DFT results

Task: estimate the r2SCAN+rVV10 result for Ga2TiZn (P4/mmm).
Answer: cell volume per atom 15 Å3/atom

Q: What does DFT-r2SCAN give for Ge5Mn12 (C2/m)?
A: The shear modulus is 50 GPa and the Young's modulus is 121 GPa.

Q: What does r2SCAN+rVV10 give for BaGe2P2 (P42mc)?
A: The cell volume per atom is 25 Å3/atom.
When it is measured, the volume is 24.66 Å³/atom (diffraction).

Q: What does DFT-r2SCAN give for Be2Ge4Tb3 (C2/m)?
A: The shear modulus is 61 GPa and the Young's modulus is 150 GPa.

Q: What does band alignment in G0W0 (on r2SCAN's bands) give for the (001) surface of Rb2Mo(O2)4 (P21/c) (remark: about 0.6 eV more on a face of like energy)?
A: The E_vac − E_VBM at the G0W0 level is 6.47 eV and the depth of the G0W0 conduction band minimum below the vacuum level at the most stable surface is 1.96 eV.

Task: estimate the G0W0 from r2SCAN result for luzonite-type AlAs4Ga3 (start: r²SCAN).
Answer: G0W0-corrected r2SCAN minimum direct band gap 1.82 eV and difference between the direct and fundamental band gaps (G0W0 from r2SCAN) 0.00 eV
When Ga0.75Al0.25As (alloy, F-43m) is measured, the band gap is 1.81 eV (film, 300 K, direct, reflectivity).

Q: What does DFT-PBEsol give for cobalt digermanide (Cmce) (compare: mixture)?
A: The DFT energy gap at the PBEsol level is 0.00 eV.
Experimentally, CoGe2 (phase not stated) has a band gap of 0 eV (metallic, no gap).

Q: What does the study of doping limits (r2SCAN+rVV10, against HSE06's band edges) give for Cd4HgS5 (R3m)?
A: The n-type dopability limit below the conduction-band minimum (CBM) is -0.40 eV, the E_F − E_V at the p-type doping limit is 0.14 eV and the doping limit (lesser of n-type and p-type) is -0.40 eV.